| formula | space group | system | theory | remark | result | experimental value |
|---|---|---|---|---|---|---|
| trigonal TiAsCl | P3m1 | neutral Li interstitial, biaxially strained by +1% in the (0001) plane, cell of 27 atoms | GGA-PBE | doubtful | total magnetization of the cell 0.285 μ_B; highest spin moment of any atom 0.032 μ_B | - |
| trigonal ordered In$_{0.75}$Ga$_{0.125}$Al$_{0.125}$N | P3m1 | neutral interstitial N, 32-atom supercell | HSE06+D3(BJ) | doubtful: the step to a band edge, which was taken from another method's bands, may not hold here | calculated HOMO-LUMO gap 0.127 eV | - |
| monoclinic Ta$_{5}$VC$_{6}$ | C2/m | - | GGA-PBEsol | - | calculated electronic band gap 0.00 eV | - |
| 3C-silicon carbide | F$\bar{4}$3m | (1 1 0) surface plane, H-capped slab of thickness 10.8 Å | GGA-PBE | - | E$_{surf}$ with the bulk solid and H$_{2}$ molecules as reference states -0.093 J/m2 | - |
| orthorhombic LiH$_{2}$OBr | Cmcm | neutral interstitial O, supercell size: 40 atoms, reference: pure elements | MACE-MPA-0+D3(BJ) (machine-learned potential) | - | E$_{form}$ 0.32 eV | - |
| 4H-tin(IV) sulfide | - | - | rev-vdW-DF2 | - | calculated max. energy gap near E$_{F}$ 0.992 eV; calculated HOMO-LUMO gap 0.992 eV | band gap = 2.22 eV (4-layer polytype, optical absorption) |
| spinel magnesium orthosilicate | - | neutral Mg vacancy, supercell size: 56 atoms, reference: pure elements | r2SCAN+rVV10 | - | E$_{form}$ 9.07 eV | - |
| orthorhombic zirconium disilicide | Cmcm | (0 0 1) surface plane, 7.4 Å thick film | GGA-PBE | - | N(E) within ~0.2 eV of E$_{F}$ 0.403 states/eV per atom | - |
| trigonal ordered CdS$_{0.5}$Se$_{0.5}$ | P3m1 | (11$\bar{2}$0) surface plane, 6.4 Å thick film | DFT-LDA | - | calculated electronic band gap 1.90 eV | - |
| β-TaNO | P21/c | - | DFT-LDA | - | cell length a 4.921 Å; b-axis length 4.995 Å; cell parameter along the c axis 5.139 Å; crystallographic density D$_{x}$ 11.26 g/cm³; average nearest-neighbor distance 2.011 Å; conventional-cell β 99.91 ° | a = 4.967, b = 5.035, c = 5.183 Å (baddeleyite (monoclinic), 300 K, powder XRD, on the paper's own axes) |
| trigonal ordered In$_{0.5}$Al$_{0.5}$P$_{0.5}$Sb$_{0.5}$ | P3m1 | neutral Sb antisite on the Al site, 36-atom supercell | GGA-PBEsol | - | calculated HOMO-LUMO gap 0.000 eV | - |
| Bi3Sb3Se4S2 | P3m1 | neutral Sb-on-Se antisite (site 2 of 4), 36-atom cell | r2SCAN+D3(BJ) | - | N(E) within ~0.4 eV of E$_{F}$ 0.182 states/eV per atom | - |